Simulation summary

Measurements on unstrained C4H10N2O2 (Pnma) find a volume of 10.03 Å³/atom (293 K, diffraction). rVV10 predicts that C<sub>4</sub>H<sub>10</sub>N<sub>2</sub>O<sub>2</sub> in #62 (+0.8% biaxial strain in the (100) plane) has an average volume per atom of 9.5 A^3/atom. DFT-LDA gives Ga<sub>2</sub>AgMg<sub>6</sub> in #189 an average volume per atom of 19.3 A^3/atom.